DFT results

Compound & Symmetry & System & Method & Remark & Result & observed \\
\hline
tetragonal AsB2N & P-4m2 & (100) biaxial strain, ε = +2% & revTPSS & - & E_strained − E_unstrained 11.38 meV atom⁻¹; average in-plane stress (σxx + σyy)/2 (tensile > 0) 9.463 GPa & - \\
LuAuGe & P63mc & - & GGA-PBEsol & doubtful & electrical resistivity at 300 K 69.6 uOhm cm & resistivity = 90 μΩ cm (polycrystal, 300 K) \\